GGA-PBEsol run on ordered W0.5Mo0.5Se2, free-standing 2D crystal, biaxially strained in plane by +3% (remark: without LO-TO splitting) finished: highest optical phonon frequency at Γ = 333 1/cm
PET-OMAD-S (machine-learned potential) run on TeSe (P4/mmm), -2.25% uniaxial strain along [110], other dimensions held (remark: without LO-TO splitting) finished: highest optical phonon frequency at Γ = 155 1/cm
MACE-MPA-0 (machine-learned potential) run on SnSb2S2Te2 (I-4m2) (remark: without LO-TO splitting) finished: highest optical phonon frequency at Γ = 221 1/cm
revPBE run on ordered Sn0.5Si0.5O2 (F-43m) (remark: without LO-TO splitting) finished: highest optical phonon frequency at Γ = 1032 1/cm
SevenNet-0 (machine-learned potential) run on ordered Ba0.5Sr0.5ZrO3 (Pmm2) (remark: without LO-TO splitting) finished: highest optical phonon frequency at Γ = 734 1/cm
MACE-MPA-0 (machine-learned potential) run on CsScNb2O7 (P4/mmm) (remark: without LO-TO splitting) finished: highest optical phonon frequency at Γ = 868 1/cm
GGA-PBE run on LiPbN (P42/mmc), pressurized to 1.5 GPa (remark: without LO-TO splitting) finished: highest optical phonon frequency at Γ = 749 1/cm
GGA-PBE run on anatase hafnium(IV) oxide (I41/amd) (remark: doubtful; without LO-TO splitting) finished: highest optical phonon frequency at Γ = 636 1/cm [expt.: HfO2 (P21/c): highest zone-centre phonon 773 cm⁻¹ (Raman scattering)]
SevenNet-l3i5 (machine-learned potential) run on RuCo2NiSi8 (P4/mmm) (remark: without LO-TO splitting) finished: highest optical phonon frequency at Γ = 401 1/cm
GGA-PBEsol run on w-boron nitride, +3% [11-20] uniaxial strain (remark: without LO-TO splitting) finished: highest optical phonon frequency at Γ = 1104 1/cm [expt.: unstrained BN (hexagonal, P63/mmc): highest zone-centre phonon 1370 cm⁻¹ (Lorentz oscillator parameters from literature infrared data)]
SevenNet-0 (machine-learned potential) run on Sr2CaO3 (P-3m1), (0001) in-plane biaxial strain of +1.2% (remark: without LO-TO splitting) finished: highest optical phonon frequency at Γ = 409 1/cm
RPBE run on Mg3Cd (Pm-3m) (remark: without LO-TO splitting) finished: highest optical phonon frequency at Γ = 272 1/cm
PBE+D3(BJ) run on HfSeTe (P2/m), -1.2% uniaxial strain along [100] (remark: without LO-TO splitting) finished: highest optical phonon frequency at Γ = 205 1/cm
PBE+D3(BJ) run on ordered In0.25Ga0.75Se (P3m1), +2.4% [11-20] uniaxial strain (remark: without LO-TO splitting) finished: highest optical phonon frequency at Γ = 293 1/cm
GGA-PBEsol run on vanadium(III) nitride (P63/mmc) (remark: without LO-TO splitting) finished: highest optical phonon frequency at Γ = 720 1/cm
GGA-PBEsol run on Ga2AlP2Sb (P3m1) (remark: without LO-TO splitting) finished: highest optical phonon frequency at Γ = 418 1/cm
MACE-MPA-0 (machine-learned potential) run on rock salt tin monophosphide (remark: without LO-TO splitting) finished: highest optical phonon frequency at Γ = 118 1/cm
GGA-PBEsol run on ordered ZnS0.5Te0.5 (P3m1) (remark: without LO-TO splitting) finished: highest optical phonon frequency at Γ = 299 1/cm
GFN1-xTB (tight binding) run on fluorite-type nickel disilicide, -1.5% [110] uniaxial strain (remark: without LO-TO splitting) finished: highest optical phonon frequency at Γ = 216 1/cm
GGA-PBEsol run on AlB2-type YB2 (P6/mmm), -1.5% uniaxial strain along [1-100] (remark: without LO-TO splitting) finished: highest optical phonon frequency at Γ = 648 1/cm
SevenNet-0 (machine-learned potential) run on Cs2GeI6 (Fm-3m), -3.6% [110] uniaxial strain, lateral dimensions fixed (remark: without LO-TO splitting) finished: highest optical phonon frequency at Γ = 134 1/cm
GGA-PBEsol run on KLaTi2O6 (Amm2) (remark: without LO-TO splitting) finished: highest optical phonon frequency at Γ = 737 1/cm
GGA-PBEsol run on half-Heusler NiFeSb (remark: not the ground state; without LO-TO splitting) finished: highest optical phonon frequency at Γ = 238 1/cm
PBE+D3(BJ) run on As2Te2S (R3m) (remark: without LO-TO splitting) finished: highest optical phonon frequency at Γ = 231 1/cm